Calculated properties

At the PET-OMat-S (machine-learned potential) level, In2Co in #123 shows a formation energy of 0.01 eV/atom.
According to hybrid DFT (HSE06), ZnRuBa2O6 in #225 (uniaxial strain ∥ [111]: +2%) (remark: not the ground state) has a volume of 13.2 Å³/atom.
According to HSEsol, InLaY2O in #123 has a density of states within about 0.2 eV of the Fermi level of 0.563 states/eV per atom.
At the DFT (r2SCAN) level, GeS2 in #92 shows a mean electronic relative permittivity of 5.630, a long-wavelength refractive index (mean over directions) of 2.373 and a birefringence (extraordinary less ordinary index) of -0.050. When GeS2 (amorphous) is measured, the refractive index is 2.2 (at 589 nm).
According to SCAN+rVV10, CuPt5 in #189 has a calculated band gap of 0.00 eV.
According to DFT (PBEsol), Al4Ag in #166 (uniaxial strain ∥ [11-20]: -2%) has a lowest optical phonon at the zone centre (negative if imaginary) of 72.08 cm⁻¹.
At the DFT (r2SCAN) level, InCuSr2O3Te in #129 (remark: without LO-TO splitting) shows a highest zone-center phonon of 617 cm-1.
According to hybrid DFT (HSE06), Ti2Ni in I4/mmm (+2.4% biaxial strain in the (001) plane) (remark: without LO-TO splitting) has a highest zone-center phonon of 336 cm-1.
According to MACE-MPA-0 (machine-learned potential), CrAs2 in #187 (remark: doubtful: it relaxed to a cell whose proportions differ from the given one's by over 8%) has a formation energy of 0.03 eV/atom.
At the DFT (PBEsol) level, BiSrO3 in #146 shows a volume of 16.1 Å³/atom. Experimentally, BiSrO3 (P21/c) has a volume of 15.38 Å³/atom (diffraction).
According to PET-OMAD-S (machine-learned potential), Ru3MoGe2 in #123 has a bulk modulus of 248 GPa.
At the DFT (PBEsol) level, Cd2Hg2SSe3 in P3m1 shows an elastic constant C44 of 12.43 GPa, a Poisson's ratio (Hill average) of 0.376, a longitudinal speed of sound in a polycrystal of 3.295 km/s, a transverse speed of sound in a polycrystal of 1.471 km/s and an elastic Debye temperature of 163.2 K.
According to MACE-MPA-0+D3(BJ) (machine-learned potential), Ge3Ga3Sb3SeS2 in P31m (+2% uniaxial strain along [11-20], other dimensions held) has an energy relative to the unstrained cell of 1.803 meV/atom and a uniaxial stress, positive in tension of 1.085 GPa.
According to DFT (r2SCAN), CoMo2B2 in #71 has a volume of 10.1 Å³/atom.
According to DFT (r2SCAN), CdZnSi2Sb3P in P1 has an electron effective mass of 0.20 m_e.
According to M06-SX, SiP in #160 (+3% [1-100] uniaxial strain, lateral dimensions fixed) has a calculated band gap of 0.61 eV. Measurements on unstrained SiP (Cmc21) find a band gap of 1.71 eV.
At the hybrid DFT (HSE06) level, Ru4Hf3Si in Im-3m (remark: doubtful: it includes the strain energy of another functional's geometry) shows a formation energy of -1.01 eV/atom.
At the SevenNet-l3i5 (machine-learned potential) level, BeCd4S5 in #119 shows a formation energy of -0.67 eV/atom.
At the hybrid DFT (HSE06) level, ordered AlP0.4As0.2Sb0.4 in #160 shows a calculated smallest direct gap of 1.164 eV.
According to MACE-MPA-0 (machine-learned potential), Ni4HfMg in #216 has a shear modulus (Hill average) of 73.81 GPa, a Young's modulus (Hill average) of 192.6 GPa, an elastic constant C11 of 239.6 GPa, an elastic constant C12 of 127.1 GPa, an elastic constant C44 of 88.54 GPa and a Poisson's ratio (Hill average) of 0.305.
According to r²SCAN+rVV10, SnPbTe2 in #160 (uniaxial strain ∥ [1-100]: +2.4%) has an energy relative to the unstrained cell of 2.335 meV/atom and a uniaxial stress, positive in tension of 0.920 GPa.
At the DFT (PBEsol) level, AlAgSe2 in #115 (under biaxial strain of +1.5% in the (001) plane) (remark: doubtful: two programs disagree under PBEsol) shows a mean lattice thermal conductivity at 300 K of 2.042 W/(m K), a lattice thermal conductivity across the c axis at 300 K of 2.403 W/(m K) and a mean lattice thermal conductivity at 300 K with a single isotope of each element of 2.053 W/(m K).
At the DD-RSH-CAM level, SnZnSeO6 in #149 shows a calculated band gap of 4.40 eV.
According to MACE-MPA-0 (machine-learned potential), Ag3Au2 in #12 has a shear modulus (Hill average) of 26.56 GPa, a Young's modulus (Hill average) of 73.07 GPa, a Poisson's ratio (Hill average) of 0.376, a longitudinal speed of sound in a polycrystal of 3.172 km/s, a transverse speed of sound in a polycrystal of 1.416 km/s and an elastic Debye temperature of 181.5 K.
At the SCAN level, AlTa2Zr3C2 in #156 shows a formation energy of -0.51 eV/atom.
At the WC level, Zn4SeTe3 in Cmmm shows a calculated band gap of 0.00 eV.
At the DFT (PBEsol) level, ordered MgSe0.5Te0.5 in #123 shows a volume of 23.1 Å³/atom.
At the r²SCAN+D3(BJ)-ATM level, ordered Sr0.5Ca0.5O in #141 (uniaxial strain ∥ [110]: +1.5%) shows an energy relative to the unstrained cell of 1.728 meV/atom and a uniaxial stress, positive in tension of 2.391 GPa.
According to PET-MAD-S 1.6 (machine-learned potential), Ga2InAsSb2 in #119 has an elastic constant C44 of 35.53 GPa, a Poisson's ratio (Hill average) of 0.266, a Vickers hardness (empirical estimate) of 4.184 GPa, a longitudinal speed of sound in a polycrystal of 3.966 km/s, a transverse speed of sound in a polycrystal of 2.240 km/s and an elastic Debye temperature of 242.3 K.
At the DFT (PBEsol) level, MgMnTeO6 in P312 (remark: not the ground state) shows a lattice constant a of 4.969 Å, a lattice constant c of 4.538 Å, a density of 5.181 g/cm³ and a mean distance to the nearest neighbour of 1.925 Å.
At the DFT (r2SCAN) level, TiVGe in I4/mmm (-0.5% uniaxial strain along [100]) shows a lowest optical phonon at the zone centre (negative if imaginary) of 133.9 cm⁻¹.
According to BLYP, Mg6AlSn in Amm2 has a volume of 23.0 Å³/atom.